PET-OMAD-S (machine-learned potential) predicts that MgCuAl (space group Imma) (remark: without LO-TO splitting) has a maximum zone-center phonon frequency (no LO-TO splitting) of 424 cm-1.
Experimentally, unstrained GeSe2O6 (P21/c) has a band gap of 5.27 eV (powder, optical diffuse reflectance). hybrid DFT (HSE06) predicts that GeSe₂O₆ (space group P2₁/c) (biaxially strained by -0.5% in the (100) plane) has a theoretical band-gap energy of 5.84 eV.
r²SCAN0 predicts that AgHgAlTe3 (space group Cm) has a theoretical Eg^dir of 1.772 eV.
HLE16 predicts that BaPb2O3 (space group Imma) has a theoretical Eg^dir of 2.777 eV.
hybrid DFT (HSE06) predicts that AuCu₂Zn (space group P4/mmm) has a theoretical band-gap energy of 0.00 eV.
DFT (LDA) predicts that CsZnBiF₆ (space group P312) has an electron band mass of 1.01 m₀.
MACE-MPA-0 (machine-learned potential) gives CaScNi₂Ga₂ (space group P3̄m1) a volume of 18.3 Å3/atom.
MN12-SX gives CaAgAsO₄ (space group Cmcm) a theoretical Eg^dir of 3.955 eV.
sX-LDA gives SrPb₂Bi (space group P4/mmm) (biaxially strained by -0.8% in the (110) plane) a density of states N(E) averaged over approximately EF ± 0.2 eV of 0.526 states/eV per atom and a mean Fermi velocity ⟨vF⟩ of 6.294 10⁵ m/s.
MACE-MPA-0 (machine-learned potential) predicts that Ba₃Sr₂SnS₆ (space group C2) has a lowest q = 0 optical phonon frequency ν_opt (minus sign if imaginary) of 39.92 cm-1.
Experiment gives unstrained Sn (I41/amd) a volume of 27.05 Å³/atom (diffraction). DFT (r2SCAN) gives beta-Sn (biaxially strained by +1.6% in the (100) plane) a volume of 27.9 Å3/atom.
PET-OMat-S (machine-learned potential) gives InAl₂P₂Bi (space group I4̄m2) a G_Hill of 31.02 GPa, a VRH Young's modulus of 78.60 GPa, an elastic stiffness c11 of 104.2 GPa, an elastic stiffness c12 of 24.59 GPa, an elastic stiffness c13 of 41.52 GPa and an elastic stiffness c33 of 82.18 GPa.
DFT-PBEsol predicts that Cu₂NiPbO₄ (space group P2/m) (remark: not the ground state) has a volume of 12.9 Å3/atom.
DD-RSH-CAM predicts that Ba3W2O9 (space group R-3m) has a theoretical Eg^dir of 5.384 eV.
DFT-PBEsol gives TaVGa₂ (space group Amm2) (biaxially strained by +1.6% in the (001) plane) a lowest q = 0 optical phonon frequency ν_opt (minus sign if imaginary) of 75.87 cm-1.
DFT (r2SCAN) predicts that AgLiZnTe₂ (space group P3m1) (keeping the NaLiZnTe₂ lattice) has a mean NN distance of 2.739 Å and a ⟨dNN⟩ (Ag site, 9-fold coordination) of 3.288 Å.
PBEsol+DMFT gives Sc₂CrN₃ (space group C2/m) a largest local d moment surviving at long times in the paramagnet of 2.804 μ_B and a highest instantaneous on-site magnetic moment of the d electrons of 3.037 μ_B.
SG4 predicts that MgBe₂SeS₂ (space group Cc) (uniaxial [001] strain of +2.4%) has a lowest q = 0 optical phonon frequency ν_opt (minus sign if imaginary) of 85.54 cm-1.
DFT (LDA) predicts that B3PAsSb (space group P3m1) has an electron band mass of 0.31 m₀.
DFT-PBEsol predicts that TiV₂CN₂ (space group I4mm) has a formation enthalpy of -1.20 eV/atom.
hybrid DFT (HSE06) gives CaPb₃F₈ (space group Pm3̄m) (remark: doubtful: it includes the strain energy of another functional's geometry) an energy relative to the composition-weighted average of CaF₂ and PbF₂ in their Fm3̄m forms of 13.73 meV per atom.
DFT-PBEsol gives ZrCu₂Al (space group P6₃/mmc) a lowest q = 0 optical phonon frequency ν_opt (minus sign if imaginary) of 121.8 cm-1, a phonon-induced electrical resistivity parallel to the basal plane at 300 K of 26.29 μΩ-cm, a phonon-limited electrical resistivity ρc at 300 K of 24.05 μΩ-cm, an electron-phonon coupling parameter of 0.260 and a conduction-electron mean free path at 300 K of 7.807 nm.
DFT-PBEsol gives Ba₂ZnGe (space group R3m) a formation enthalpy of -0.40 eV/atom.
DFT (r2SCAN) predicts that LaGe (space group Pnma) (keeping the ZrGe lattice) has a density of states N(E) averaged over approximately EF ± 0.2 eV of 0.749 states/eV per atom.